{"formula": "SnWO4 (stannous tungstate)", "sg": "No. 15", "xc": "HSE06 hybrid DFT", "theoretical Eg [eV]": 3.75, "experiment": "SnWO4 (β (cubic), P213): band gap = 2.7 eV (direct, approximate)"}
{"formula": "CaTe2O5", "sg": "P21/c", "xc": "HSE06 hybrid DFT", "theoretical Eg [eV]": 4.72}
{"formula": "InBiLi4O6", "sg": "No. 13", "xc": "G0W0 with spin-orbit coupling", "theoretical Eg [eV]": 2.72}
{"formula": "Cu2S (cuprous sulfide)", "sg": "No. 96", "xc": "r2SCAN meta-GGA", "theoretical Eg [eV]": 0.89, "experiment": "Cu2S (phase not stated): band gap = 1.2 eV"}
{"formula": "YBiSc2B4O12", "sg": "No. 1", "xc": "HSE06 hybrid DFT", "theoretical Eg [eV]": 5.43}
{"formula": "HgZn2S3HCl", "sg": "No. 11", "xc": "HSE06+D3", "theoretical Eg [eV]": 2.62}
{"formula": "Sr3SbBO3", "sg": "No. 194", "xc": "HSE06 hybrid DFT", "theoretical Eg [eV]": 2.93}
{"formula": "Al22GdO34", "sg": "No. 2", "xc": "HSE06 hybrid DFT", "theoretical Eg [eV]": 1.49}
{"formula": "Zn9GeF20", "sg": "No. 12", "xc": "HSE06 hybrid DFT", "theoretical Eg [eV]": 4.55}
{"formula": "orthorhombic germanium monosulfide", "xc": "HSE06 hybrid DFT", "theoretical Eg [eV]": 1.06, "experiment": "band gap = 1.77 eV (B16)"}
{"formula": "La2SrSe4", "sg": "No. 122", "xc": "HSE06 hybrid DFT", "theoretical Eg [eV]": 2.66}
{"formula": "Li4Sn", "sg": "I4/m", "xc": "DFT-LDA", "theoretical Eg [eV]": 0.00}
{"formula": "Re2MgCu2Cl12", "sg": "No. 3", "xc": "HSE06 hybrid DFT", "theoretical Eg [eV]": 1.18}
{"formula": "K4YBi3S8", "sg": "R-3m", "xc": "G0W0 with spin-orbit coupling", "theoretical Eg [eV]": 1.99}
{"formula": "Zn4Cd4S7", "sg": "No. 216", "xc": "G0W0 with spin-orbit coupling", "theoretical Eg [eV]": 2.27}
{"formula": "Ti12Zr4Cs8O35Te", "sg": "No. 1", "xc": "G0W0 with spin-orbit coupling", "theoretical Eg [eV]": 4.18}
{"formula": "NbMgTl3K8O3F12", "sg": "No. 107", "xc": "DD-RSH-CAM with spin-orbit coupling", "theoretical Eg [eV]": 4.94}
{"formula": "wittichenite Cu3BiS3", "xc": "HSE06 hybrid DFT", "theoretical Eg [eV]": 1.55, "experiment": "optical gap = 1.2 eV (direct forbidden Tauc fit, optical absorption)"}
{"formula": "Ta20N19", "sg": "No. 166", "xc": "r2SCAN meta-GGA", "theoretical Eg [eV]": 0.00}
{"formula": "Mg3AsN", "sg": "No. 62", "xc": "HSE06 hybrid DFT", "theoretical Eg [eV]": 2.28}
{"formula": "PbCs3Cl7", "sg": "No. 127", "xc": "r²SCAN+rVV10", "theoretical Eg [eV]": 1.25}
{"formula": "LaRbO2", "sg": "No. 166", "xc": "HSE06 hybrid DFT", "theoretical Eg [eV]": 4.86}
{"formula": "ZnHf4C3Br", "sg": "No. 11", "xc": "r2SCAN meta-GGA", "theoretical Eg [eV]": 0.00}
{"formula": "AlBeCuSiPN5", "sg": "No. 20", "xc": "DD-r²SCANH with spin-orbit coupling", "theoretical Eg [eV]": 3.67}
{"formula": "MgGeN2 (magnesium germanium nitride)", "sg": "No. 122", "xc": "r²SCAN+rVV10", "theoretical Eg [eV]": 3.18, "experiment": "MgGeN2 (Pna21): band gap = 4.28 eV (film, optical transmittance)"}
{"formula": "Ta8Ca7O27", "sg": "No. 160", "xc": "HSE06 hybrid DFT", "theoretical Eg [eV]": 2.98}
{"formula": "BeFe2B2", "sg": "No. 127", "xc": "r2SCAN meta-GGA", "theoretical Eg [eV]": 0.00}
{"formula": "InAgGeS4", "sg": "No. 82", "xc": "r2SCAN meta-GGA", "theoretical Eg [eV]": 1.90}
{"formula": "ZrCl2 (zirconium dichloride)", "sg": "No. 194", "xc": "HSE06 hybrid DFT", "theoretical Eg [eV]": 1.37}
{"formula": "W8Sb16O47S", "sg": "No. 1", "xc": "r²SCANh", "theoretical Eg [eV]": 2.01}
{"formula": "In2(CN2)3", "sg": "Im-3", "xc": "r2SCAN meta-GGA", "theoretical Eg [eV]": 2.95}
{"formula": "Sc2AgNaO4", "sg": "No. 10", "xc": "HSE06 hybrid DFT", "theoretical Eg [eV]": 3.70}